Calculated properties

| Formula | Symmetry | Functional | Result | measured |
|---|---|---|---|---|
| NbNi12Sn3 | P4/mmm | r2SCAN | nearest-neighbour Nb–Ni distance 2.54 Å; nearest-neighbour Ni–Ni distance 2.54 Å; nearest-neighbour Ni–Sn distance 2.59 Å | - |
| PtAgBi | F-43m, no. 216 | r2SCAN | reflectance dip wavelength 520 nm; dip reflectance 39 % | - |
| Y2Fe5Ni3B2 | P6mm, no. 183 | r2SCAN | nearest-neighbour Ni–B distance 2.05 Å; nearest-neighbour Fe–B distance 2.09 Å; nearest-neighbour Fe–Ni distance 2.47 Å; nearest-neighbour Y–Ni distance 2.87 Å; nearest-neighbour Y–Fe distance 2.94 Å | - |
| C26H24N6O8 | P-1 | r²SCAN+rVV10 | mean C Bader volume 9.0 Å³; mean H Bader volume 5.0 Å³; mean O Bader volume 16.4 Å³; mean N Bader volume 11.1 Å³ | - |
| Cu2NiGeO4 | P2/m, no. 10 | r²SCAN+U | hole effective mass along the b axis 0.98 m₀; hole eff. mass (2° from [10−1]) 2.3 m₀; hole eff. mass (7° from [101]) 8.5 m₀ | - |
| C10H16N2O4 | P21/c, no. 14 | r²SCAN+rVV10 shifted to the HSE06 gap | threshold energy for direct absorption of 1 per micrometer 4.75 eV; computed absorption threshold measured from the band-gap energy 0.37 eV; threshold energy for direct absorption of 10 per micrometer 5.10 eV; direct absorption coefficient at 589 nm 0.00 per μm; theoretical maximum power conversion efficiency of a 0.5 μm thick solar cell from direct absorption 0.0 % | - |
| BeSc6Br10 | P-1, no. 2 | HSE06 | computed electronic band gap 0.49 eV | - |
| Li2SiF6 | P321, no. 150 | r2SCAN | elastic constant C11 109 GPa; elastic constant C12 37.1 GPa; elastic constant C13 27.7 GPa; elastic constant C33 83.1 GPa; elastic constant C44 26.1 GPa; elastic constant C14 -1.0 GPa | - |
| NaNbO3 (phase Q) | - | HSE06 | computed electronic band gap 3.84 eV | band gap 3.52 eV (orthorhombic perovskite, powder, UV-vis diffuse reflectance) |
| Sr3CaN2 | C2/m | r²SCAN+rVV10 | mean Sr Bader volume 32.0 Å³; mean Ca Bader volume 26.7 Å³; mean N Bader volume 22.5 Å³ | - |
| Pd2Si | R-3m, no. 166 | r2SCAN | reflectivity at 450 nm 43 %; reflectivity at 550 nm 55 %; reflectivity at 633 nm 53 %; reflectivity at 650 nm 53 % | - |
| Na4Rh3VS8 | R-3m | r2SCAN | principal component of the electric field gradient at the rhodium site 1.84 ×10²¹ V/m²; η_Q(Rh) 0.19; principal component of the electric field gradient at the vanadium site 8.76 ×10²¹ V/m²; η_Q(V) 0.20; size of the V NMR quadrupolar coupling C_Q 11.0 MHz; highest V NQR frequency 2.35 MHz | - |